DFT results

[r2SCAN+rVV10] CFNSSn (space group Pnma, orthorhombic): density ρ = 3.35 g/cm^3, energy above the convex hull of competing phases = 247 meV per atom, E_coh = 4.64 eV atom⁻¹
[r²SCAN] 3C-SiC (space group F-43m), (110) surface: ionization energy = 5.66 eV; vs lab value: SiC (cubic, F-43m): ionisation energy = 7 eV (photoemission threshold)
[r2SCAN+rVV10] Se4Sn3 (space group Pbam, orthorhombic): density ρ = 5.58 g/cm^3, energy above the convex hull of competing phases = 35 meV per atom, E_coh = 3.43 eV atom⁻¹, density of states at the Fermi level = 0.10 per eV per atom
[r2SCAN+rVV10] RbLiPbO3 (space group P21/m), (001) surface: surface energy σ = 0.57 J/m²
[HSE06] Li4N2Zn (space group R-3m, rhombohedral): theoretical smallest valence-to-conduction band separation at the same k-point = 3.12 eV
[r2SCAN, quasi-harmonic to first order] NdCoSi3 (space group I4mm): average linear CTE at 300 K (r2SCAN) = 10.5 ppm/°C, mean linear CTE (300–1000 K, r2SCAN) = 11.4 ppm/°C, Grüneisen γ (300 K, r²SCAN) = 1.69, αV BT (300 K, r²SCAN) = 3.87 MPa/K
[r²SCAN] In2O5Zn2 (space group R3m, rhombohedral): cell volume per atom = 12.9 Å³/atom
[r²SCAN] Ag3Sb2Sr (space group P-3m1, trigonal): cell volume per atom = 24.7 Å³/atom
[r²SCAN] BrCs3O (space group Pm-3m, cubic): ΔEf = -1.45 eV atom⁻¹
[r2SCAN+rVV10] HgTe (space group F-43m): bulk modulus B0 = 43 GPa; vs lab value: bulk modulus = 42.3 GPa
[r2SCAN+rVV10] CClLa2 (space group R-3m, rhombohedral): bulk modulus B0 = 71 GPa
[r²SCAN] Ag2GaGeLa (103) surface (space group P4/nmm, tetragonal): surface energy σ = 1.04 J/m²
[r²SCAN] B2CoMn2 (111) surface (space group Cmmm, orthorhombic): surface energy σ = 2.53 J/m²
[the RPA on formation and cohesion (on r2SCAN's orbitals)] RuTa2V (space group Fm-3m, cubic): formation energy in the random phase approximation = -0.25 eV atom⁻¹
[derived from the RPA on the spins' coupling (on r2SCAN+U's orbitals)] orthorhombic perovskite CaO3V: RPA stabilization energy of the lowest antiferro- or ferrimagnetic order over FM = 37 meV per magnetic atom
[r²SCAN] BeP4Si2Zn (space group I-4, tetragonal): bulk modulus B0 = 97 GPa
[r²SCAN] Fe6Ga6Nd (101) surface (space group Immm, orthorhombic): surface energy σ = 1.54 J/m²
[r2SCAN+U] Fe2O10P3 (space group P2_1/m, monoclinic): net magnetization = 0.00 μB per atom
[HSE06] AgGaMg2Te4 (space group I-42m, tetragonal): theoretical band gap = 2.13 eV
[r2SCANh] Ca4O5Sr (space group C2/m, monoclinic): ΔEf = -3.15 eV atom⁻¹
[r2SCAN+U+rVV10] n = 3 Ruddlesden–Popper O10Sr4Ti3: density ρ = 5.09 g/cm^3, energy above the convex hull of competing phases = -1 meV per atom
[r2SCAN+rVV10] reedmergnerite (BNaO8Si3): net magnetization = 0.00 μB per atom
[r2SCAN+DMFT at 600 K with a fixed double counting, paramagnetic] C3NbTi5 (space group C2/m, monoclinic): PM-state E_gap (DMFT) = 0.0 eV, mass enhancement m*/m from DFT+DMFT = 1.14, DMFT Sommerfeld coefficient Cel/T per formula unit = 13.2 mJ/(mol K²), maximum instantaneous local moment along a single axis (DMFT) = 1.70 μ_B, DMFT long-time local moment along one axis in the paramagnetic state, maximum over sites = 0.10 μ_B
[r²SCAN] half-Heusler LiInSn (space group F-43m), (210) surface: surface energy σ = 0.56 J/m²